| Formula | Space group | System | Functional | Remark | Result | lab value |
|---|---|---|---|---|---|---|
| Ba3Y4O9 | R3 | - | HSE06 | - | computed bandgap 5.2 eV | band gap 5.59 eV (powder, diffuse reflectance) |
| MgTa2O6 | P321 | - | NEVPT2 | - | Ni(II) ³T2 crystal-field band energy 1.11 eV; ³T1(F) crystal-field transition energy of divalent nickel 1.88 eV; ligand-field excitation energy to the ³T_1(P) state of nickel(II) 3.46 eV | - |
| Ti2VO5 | C2/c | - | r²SCAN+U, Reuss's bound at 300 K | - | B_Reuss at 300 K at the r2SCAN+U level 181.0 GPa | - |
| Sc3Ti2Ge3 | P63/mcm | - | PBEsol | - | bulk elastic modulus 111 GPa | - |
| HfZrO4(1-11) surface | P-1 | - | r²SCAN | - | E_surf 1.2 J m-2 | - |
| Ba5SrFe4O12 | Cmmm | - | r²SCAN+U | - | ρ_calc 5.87 g/cm3; energy above the convex hull of competing phases 6 meV atom⁻¹ | - |
| orthorhombic MgGeN2 | - | - | r²SCAN | - | bulk elastic modulus 162 GPa | - |
| ZnAl2SiN4 | I-42m | - | r²SCAN | - | V/N 10 Å3/atom | - |
| K3NaSn4O6 | R3 | - | r²SCAN+rVV10 | - | V/N 19 Å3/atom | - |
| RbTl3Cr2V2Cl12 | Pm | element: Cr | r²SCAN+U+V (U and V by linear response) | - | r2SCAN+U+V band gap 3.88 eV | - |
| α-As2Te3 | C2/m | (40-1) surface | r²SCAN+rVV10 | - | E_surf 0.3 J m-2 | - |
| RbY5Te14 | C2/c | - | r²SCAN+rVV10 | - | formation enthalpy -1.2 eV/atom | - |
| Ni15MnO16 | Immm | - | r²SCAN+U | - | bulk elastic modulus 209 GPa | - |
| Cs6Tl2YTe4F23 | C2/m | - | r²SCAN+rVV10 | - | formation enthalpy -2.7 eV/atom | - |
| Sc2Zr2Tl4C3 | P-3m1 | - | r²SCAN | - | formation enthalpy -0.6 eV/atom | - |
| La2PbBi | Cmcm | - | r²SCAN | - | ρ_calc 8.12 g/cm3; energy above the convex hull of competing phases 13 meV atom⁻¹; energy of cohesion 4.28 eV/atom; DOS at E_F 0.49 per eV per atom | - |
| Ni4PtO6 | Fddd | - | r²SCAN+U | - | V/N 10 Å3/atom | - |
| NaGdSi2N4 | Pca21 | - | an estimate of Ce³⁺'s light (r²SCAN+U ΔSCF and a learned potential's force constants, scaled to measurement) | - | estimated Ce³⁺ 5d–4f photoluminescence (PL) energy 2.09 eV | - |
| BaCaSn2 | P2_1/m | - | r²SCAN | - | shear modulus μ 20 GPa; Young's modulus 51 GPa | - |
| Li9Cu7Te8 | F-43m | - | r²SCAN | - | electronic contribution to the dielectric constant from r2SCAN 8.88 | - |
| Co2H | Pbcn | - | r²SCAN | - | bulk elastic modulus 227 GPa | - |
| CaBe8N6 | I-4 | - | r²SCAN | - | V/N 8 Å3/atom | - |
| LiAc2CuO2Se2 | P-4m2 | - | r²SCAN | - | formation enthalpy -2.5 eV/atom | - |
| Be4Si3BC3N(20-21) surface | P6_3mc | - | r²SCAN | may be polar | E_surf 2.1 J m-2 | - |
| delafossite AgScO2 | - | point defect V_O^0 | r²SCAN with the RPA's correction | - | V_O formation energy (RPA-corrected) 4.93 eV | - |
| Mo5ReSbTe7 | P1 | - | r²SCAN | - | V/N 26 Å3/atom | - |
| RbK2Ta(O2)4 | I-42m | - | r²SCAN+rVV10 | - | bulk elastic modulus 42 GPa | - |
| Nb2TeSe3I4 | Cm | interstitial H | r²SCAN+rVV10, against HSE06's band edges | - | energy separation between the deepest defect level and the nearest band edge 0.63 eV; donor ionisation energy (E_C − E_D) 1.00 eV; acceptor energy level E_A measured from the top of the valence band 0.97 eV | - |
| Zr2BN | Cmcm | dilute Cu solute | r²SCAN | - | Cu solution enthalpy 0.69 eV; solution energy of Cu at the solubility limit 1.12 eV; volume change per Cu solute atom 7.9 Å³; heat of solution at saturation minus that from the element 0.43 eV | - |
| Pb2HfS4(110) surface | Pbam | - | r²SCAN+rVV10 | - | E_surf 0.4 J m-2 | - |
| W2O5 | P2/m | - | r²SCAN+U | - | ρ_calc 7.89 g/cm3; energy above the convex hull of competing phases 46 meV atom⁻¹; DOS at E_F 0.13 per eV per atom | - |
| AgGa15As15I | Cm | ISPIN = 1 | r²SCANh | - | V/N 23 Å3/atom | - |